Simulation summary

tetragonal LaSc2Ga2 (I4/mmm) by PET-OMat-S (machine-learned potential) → bulk modulus 61 GPa
trigonal LaInCN2O2 (P3m1), on the lattice of LaYCN2O2 by LDA → mean electronic relative permittivity 4.959, long-wavelength refractive index (mean over directions) 2.227, birefringence (extraordinary less ordinary index) 0.372
orthorhombic RbCa3ZnPAs2 (Pmm2) by mBEEF → volume 31.8 Å³ per atom
RuIn3 (P42/mnm), -2.4% biaxial strain in the (110) plane by PBEsol → volume 21.4 Å³ per atom
SnGeHfO6 (P312) by r2SCAN → lowest optical phonon at the zone centre (negative if imaginary) 79.02 cm⁻¹
orthorhombic CdHg2S2Se (Cmc2_1) by Stillinger-Weber (force field) → volume 26.0 Å³ per atom
monoclinic CoTe5 (P2/m), at 2 GPa by LDA (remark: without LO-TO splitting) → highest zone-center phonon frequency 246 cm⁻¹
rhombohedral zinc(II) selenide (R3m), +1% biaxial strain in the (0001) plane by PET-OMat-S (machine-learned potential) (remark: without LO-TO splitting) → highest zone-center phonon frequency 223 cm⁻¹ [experimental value: unstrained ZnSe (zincblende, F-43m): highest zone-centre phonon = 207 cm⁻¹ (Raman scattering)]
tetragonal BaZn2InSn (I-4m2), on the lattice of BaAu2InSn by r2SCAN → resistivity at 300 K 25.2 μΩ cm
2H-VTe2 (P63/mmc), on the lattice of MoTe2 by rVV10 → net magnetic moment 0.33 μB per atom
rhombohedral Ba2AuO2Br (R-3m) by vdW-DF2 → formation energy -2.38 eV per atom
hexagonal CaRh3GaGe (P-6m2) by PET-OMAD-S (machine-learned potential) → elastic constant C44 77.91 GPa, Poisson's ratio (Hill average) 0.291, longitudinal speed of sound in a polycrystal 5.321 km/s, transverse speed of sound in a polycrystal 2.887 km/s, elastic Debye temperature 374.8 K
orthorhombic HfV2Al2In2 (Imm2) by PBEsol → density of states within about 0.4 eV of the Fermi level 0.596 states/eV per atom, shear modulus (Hill average) 70.58 GPa, Young's modulus (Hill average) 178.7 GPa, highest zone-centre vibration of the computed cell 359.6 cm⁻¹, energy of mixing from HfV2In4 and HfV2Al4 in the I4/mmm structure 29.34 meV/atom, Poisson's ratio (Hill average) 0.266
tetragonal BaAuPb3 (I4mm), on the lattice of BaAuIn3 by PBEsol → lowest optical phonon at the zone centre (negative if imaginary) 29.13 cm⁻¹
InS (Pnnm), +1% biaxial strain in the (001) plane by r2SCAN+D3(BJ) → theoretical smallest direct gap 2.000 eV [experimental value: unstrained InS (orthorhombic, Pnnm): smallest direct gap = 2.58 eV (single crystal, 10 K, optical absorption)]
orthorhombic TiMoAgAl (Pmmm) by SevenNet-0 (machine-learned potential) (remark: doubtful: it relaxed to a cell whose proportions differ from the given one's by over 8%; without LO-TO splitting) → highest zone-center phonon frequency 285 cm⁻¹
tetragonal Mo4N3 (I4/mmm) by r2SCAN → lowest optical phonon at the zone centre (negative if imaginary) -321.3 cm⁻¹
cubic BaSrCdMoO6 (F-43m) by HSE06 → theoretical smallest direct gap 3.969 eV
cubic NaAg3TiS4 (P-43m) by LAK → volume 25.7 Å³ per atom
stannite-type CuMn2InSe4 (I-42m), -2.25% biaxial strain in the (001) plane by TASK → largest spin moment on one atom 4.419 μB
rhombohedral Cs4SeTe (R-3m) by PBEsol → theoretical band gap 1.82 eV
monoclinic InGaAl2Sb2As2 (Cm), +1.2% uniaxial strain along [010] by PBEsol → lowest optical phonon at the zone centre (negative if imaginary) 35.69 cm⁻¹
LaPtAsO6 (P312), on the lattice of LaPtSbO6 by PBEsol → static dielectric constant 18.0
tetragonal Rh4Ni (I4/m), at 10 GPa by PBEsol → density of states within about 0.2 eV of the Fermi level 1.412 states/eV per atom